We ran DFT-PBEsol on ordered Pd3Al0.5In0.5 (No. 225) (m/n superlattice, m = 1, n = 1) and found that its elastic Debye temperature θ_D is 302.9 K.
We ran PET-OMat-S (machine-learned potential) on BaMgPH (No. 156) and found that its G_VRH is 26.05 GPa, its VRH-averaged elastic modulus E is 63.87 GPa, its elastic constant C11 is 96.84 GPa, its elastic constant C12 is 43.16 GPa, its elastic constant C13 is 21.17 GPa and its elastic constant C33 is 36.81 GPa.
When HfTiRhAu3 (No. 99) (m/n superlattice, m = 2, n = 2) is calculated with rMS-RPBEl, the theoretical energy gap is 0.0 eV.
When Sr3NBi (No. 194) is calculated with PET-OMAD-S (machine-learned potential), the volume per atom is 29 A^3/atom.
When Fe2Pd4CuAg (P4/mmm) (1 + 1 superlattice) is calculated with DFT-PBEsol, the volume per atom is 14 A^3/atom.
When VCoIrSi3 (No. 160) (m/n superlattice, m = 1, n = 1) is calculated with mBEEF, the DOS near E_F (about ±0.4 eV) is 0.581 states/eV per atom.
When Sr4GeSi3 (Pmm2) is calculated with PET-MAD-S 1.6 (machine-learned potential), the formation energy per atom is -0.6 eV/atom.
We ran DFT-r2SCAN on delafossite copper scandium oxide (No. 166) and found that its density ρ is 4.548 g cm⁻³, its mean nearest-neighbour (NN) spacing is 1.902 angstrom, its lattice parameter a is 3.224 angstrom, its c is 17.10 angstrom and its average bond length from Sc to its 6 closest atoms is 2.123 angstrom. When it is measured, a = 3.22, c = 17.1 Å (3-layer polytype, powder).
We ran DFT-r2SCAN on Hf2Zr2RuRh3 (No. 8) (m/n superlattice, m = 2, n = 2) and found that its average bond length from Zr to its 5 closest atoms is 2.755 angstrom and its average bond length from Hf to its 5 closest atoms is 2.742 angstrom.
We ran HISS on cobalt distannide (No. 140) and found that its DOS near E_F (about ±0.4 eV) is 0.287 states/eV per atom.
When CaMgSn2O6 (No. 38) (m/n superlattice, m = 1, n = 1) is calculated with DFT-r2SCAN, the average electron effective mass is 0.30 m_0.
We ran PBEsol+SOC on FeNi2 (No. 164) and found that its magnetic moment per atom is 1.2 μB per atom. In the lab, FeNi2 (alloy, Fm-3m) shows a saturation moment per atom of 1.444 μB (2 K, SQUID).
When Pt2Al (I4/mmm) is calculated with PET-OMat-S (machine-learned potential), the volume per atom is 15 A^3/atom.
We ran EAM (force field) on Co3Pt (No. 123) and found that its volume per atom is 12 A^3/atom.
We ran DFT-r2SCAN on alpha-molybdenum diboride and found that its DOS near E_F (about ±0.4 eV) is 0.471 states/eV per atom.
We ran DFT (LDA) on Ti2MgZnGa2 (P-6m2) (1 + 1 superlattice) and found that its DOS near E_F (about ±0.4 eV) is 0.543 states/eV per atom.
When Na2SrSeS (No. 156) (m/n superlattice, m = 3, n = 3) is calculated with DFT-HSE06, the formation energy per atom is -1.6 eV/atom.
We ran PET-OMat-S (machine-learned potential) on HfFeIrGa (No. 216) and found that its formation energy per atom is -0.6 eV/atom.
When RhPb2 (No. 64) is calculated with DFT (LDA), the DOS near E_F (about ±0.4 eV) is 0.513 states/eV per atom.
When ordered AgZnIn0.5Ga0.5 (No. 6) is calculated with DFT-r2SCAN, the volume per atom is 18 A^3/atom.
When MnCo2 (No. 227) is calculated with AM05 (remark: doubtful: it includes the strain energy of another functional's geometry), the formation energy per atom is 0.2 eV/atom.
When ordered Mo0.5W0.5BO4 (No. 81) (m/n superlattice, m = 1, n = 1) is calculated with PBEsol+DMFT, the theoretical energy gap is 0.6 eV.
We ran PET-OMat-S (machine-learned potential) on ordered Zn0.5Cd0.5SbP (No. 6) (m/n superlattice, m = 1, n = 1) and found that its G_VRH is 16.76 GPa, its VRH-averaged elastic modulus E is 44.53 GPa, its ν_VRH is 0.328, its longitudinal wave velocity of the polycrystalline aggregate is 3.348 km/s, its polycrystalline shear wave velocity is 1.693 km/s and its elastic Debye temperature θ_D is 199.1 K.
We ran vdW-DF on HfI2Cl (Ama2) (remark: doubtful: it includes the strain energy of another functional's geometry) and found that its formation energy per atom is -1.5 eV/atom.
When silver difluoride (No. 71) is calculated with rev-vdW-DF2, the DOS near E_F (about ±0.4 eV) is 0.650 states/eV per atom.
We ran revTPSS on LaBrClI (P-1) (2 + 2 superlattice) (remark: doubtful: it includes the strain energy of another functional's geometry) and found that its formation energy per atom is -2.1 eV/atom.
We ran SCAN on Zr4SiGe (P4/nbm) (1 + 1 superlattice) and found that its DOS near E_F (about ±0.4 eV) is 0.513 states/eV per atom.
When ordered Ga2Se2Te0.5S0.5 (No. 25) (m/n superlattice, m = 2, n = 2) is calculated with DFT-HSE06, the theoretical energy gap is 2.7 eV.
We ran rev-vdW-DF2 on Nb5RuGe2 (No. 115) and found that its DOS near E_F (about ±0.4 eV) is 0.541 states/eV per atom.
When Zr2PdAuGa2 (No. 187) (m/n superlattice, m = 1, n = 1) is calculated with vdW-DF-cx, the formation energy per atom is -0.7 eV/atom.
When ordered Sc2MnFeSi1.5Ge0.5 (No. 6) (m/n superlattice, m = 2, n = 2) is calculated with PET-OMat-S (machine-learned potential), the volume per atom is 16 A^3/atom.
We ran r²SCAN+D3(BJ) on an atomically thin sheet of Po3Bi2 (bilayer, one layer rotated by 180°, Po directly above Po) and found that its binding energy per unit area between the two layers is 0.224 J/m².